DFT results

| crystal | symmetry | case | theory | remark | result | experiment |
|---|---|---|---|---|---|---|
| YHf3N5 | Cmcm | - | PBEsol | - | shear elastic modulus 130 GPa; E-modulus 327 GPa | - |
| NiCu2Sn3 | P63/mmc | - | LDA | - | mean atomic volume 17.1 Å³/atom | - |
| normal spinel Mg2TiO4 | Fd-3m | - | r2SCAN, harmonic | - | minimum optical phonon frequency at q = 0 (r2SCAN, imaginary given as negative) 208 1/cm; highest Γ-point phonon frequency without LO-TO splitting (r2SCAN) 781 1/cm; softest cell-doubling zone-boundary phonon in r2SCAN (imaginary frequencies given as negative) 148 1/cm; r2SCAN most negative phonon frequency (0 if no imaginary modes) 0 1/cm; maximum phonon energy ħω_max (r²SCAN) 833 1/cm; ⟨ω$_{ph}$⟩ (r2SCAN) 410 1/cm | Mg2TiO4 (alloy, Fd-3m): highest zone-centre phonon = 728 cm⁻¹ (Raman spectroscopy) |
| ZnIn$_{2}$SnSb$_{4}$ | I$\bar{4}$2m, tetragonal | - | HSE06 | - | calculated energy gap 0.39 eV | - |
| Hf$_{2}$C | R$\bar{3}$m, rhombohedral | - | r2SCAN+D4 | - | calculated energy gap 0.00 eV | - |
| LuIn$_{3}$O$_{6}$ | P1, triclinic | - | r²SCAN | - | shear elastic modulus 64 GPa; E-modulus 169 GPa | - |
| Y$_{3}$ScO$_{6}$ | R$\bar{3}$, rhombohedral | - | r²SCAN | - | density 4.80 g/cc; energy relative to competing phases -5 meV atom⁻¹; cohesion energy 7.22 eV per atom | - |
| MgBeF$_{4}$ | Ia$\bar{3}$d, cubic | - | HSE06 | - | calculated energy gap 9.70 eV | - |
| Na$_{2}$Se$_{2}$O$_{5}$ (001) | P2$_{1}$/m, monoclinic | - | r²SCAN | - | surface energy 0.08 J/m² | - |
| Ta$_{2}$WS$_{6}$ | Cm, monoclinic | - | r²SCAN | - | net spin moment 0.00 μB/atom | - |
| cesium tungstate (001) | Pnma, orthorhombic | - | r2SCAN+rVV10 | - | ionization energy 5.72 eV | - |
| HfTi$_{4}$N$_{5}$ | R$\bar{3}$m, rhombohedral | - | r²SCAN | - | density 7.33 g/cc; energy relative to competing phases 60 meV atom⁻¹; cohesion energy 6.78 eV per atom; electronic DOS g(E$_{F}$) 0.36 per eV per atom | - |
| Ni5Pt2Ge | Immm | interstitial H | r²SCAN | in a cell of 8 atoms | E$_{bind}$ (single H interstitial) -0.24 eV; effective volume of one added hydrogen atom 1.7 Å³ | - |
| Ni$_{4}$GaSi$_{7}$ | I$\bar{4}$2m, tetragonal | hydrogen interstitial (H$_\text{i}$) | r²SCAN | - | E$_{bind}$ (single H interstitial) -1.68 eV; effective volume of one added hydrogen atom 4.1 Å³; Δμ$_{tot}$ of the cell upon incorporation of a single H atom 0.00 Bohr magnetons | - |
| Sr$_{2}$Ca$_{3}$Si$_{2}$N$_{6}$ | C2/m, monoclinic | - | r²SCAN | - | density 3.68 g/cc; energy relative to competing phases 32 meV atom⁻¹; cohesion energy 4.96 eV per atom | - |
| Hf$_{2}$In$_{4}$Sn (211) | P4/mbm, tetragonal | - | PBEsol | - | surface energy 1.20 J/m² | - |
| LiBeSnPN$_{4}$ | Pc, monoclinic | - | r²SCAN | - | density 4.63 g/cc; energy relative to competing phases 28 meV atom⁻¹; cohesion energy 4.62 eV per atom | - |
| Ra$_{2}$InSb$_{2}$F | P$\bar{4}$m2, tetragonal | - | r2SCAN+rVV10 | - | formation energy E$_{f}$ of the most favorable swap defect between two different elements 2.31 eV | - |
| Li$_{2}$MgNi (110) | F$\bar{4}$3m, cubic | no spin | r²SCAN | - | vacuum work function 3.52 eV | - |
| KScO$_{2}$ | I$\bar{4}$2d, tetragonal | - | r²SCAN | - | net spin moment 0.00 μB/atom | - |
| Zr$_{36}$BeAl$_{17}$C$_{18}$ | P$\bar{6}$m2, hexagonal | - | r²SCAN | - | net spin moment 0.00 μB/atom | - |
| Be$_{2}$GaGeSiN$_{5}$ | C222$_{1}$, orthorhombic | - | DD-RSH-CAM with spin-orbit coupling | - | calculated excess of the smallest direct bandgap over the fundamental bandgap at the DD-RSH-CAM level 0.00 eV | - |
| Ac$_{6}$AsS$_{5}$ | C2/m, monoclinic | - | r²SCAN | - | shear elastic modulus 38 GPa; E-modulus 98 GPa | - |
| InV$_{2}$O$_{4}$ | I4$_{1}$/amd, tetragonal | - | r²SCAN | - | ΔE$_{f}$ -2.26 eV per atom | - |
| hexagonal FeGe | P6/mmm | dilute As solute | r²SCAN | - | solution energy of As -0.11 eV; E$_{sol}$(As) at the solubility limit 0.04 eV; misfit volume of As 2.5 Å³; enthalpy of solution at saturation relative to that from the pure element 0.15 eV | - |
| RhBO$_{3}$ | P$\bar{6}$2c, hexagonal | - | r²SCAN | - | net spin moment 0.00 μB/atom | - |
| MnPd7 | Fm-3m | - | r²SCAN | - | largest site-resolved magnetic moment 4.27 Bohr magnetons; μ$_{0M}$ 0.63 T; spin polarization ratio at the Fermi energy (absolute value) 56 %; energy change from FM to the most stable non-FM ordering 24 meV per magnetic atom | - |
| CaRh$_{3}$Ge$_{2}$ | Imma, orthorhombic | - | r²SCAN | - | ΔE$_{f}$ -0.77 eV per atom | - |
| Li47TcO23N | Pm | - | r²SCAN | - | mean atomic volume 7.9 Å³/atom | - |
| SrAg$_{2}$GeS$_{4}$ | I$\bar{4}$2m, tetragonal | - | HSE06 with spin-orbit coupling where it matters, averaged at 300 K, over all directions | - | direction-averaged hole mass from HSE06 0.47 m_e | - |
| Na$_{2}$Mg$_{5}$Al$_{18}$O$_{32}$F$_{2}$ | C2/m, monoclinic | - | r²SCAN | - | equilibrium crystal shape (ECS) elongation 1.02; degree of flatness of the equilibrium particle shape 7.69; fraction of the Wulff shape covered by the predominant {hkl} family 79 %; Wulff-averaged surface energy 0.45 J/m²; formation energy of a 5-nanometer particle -3.150 eV per atom | - |
| gold | - | - | r²SCAN | - | bulk modulus K 154 GPa | bulk modulus = 173 GPa |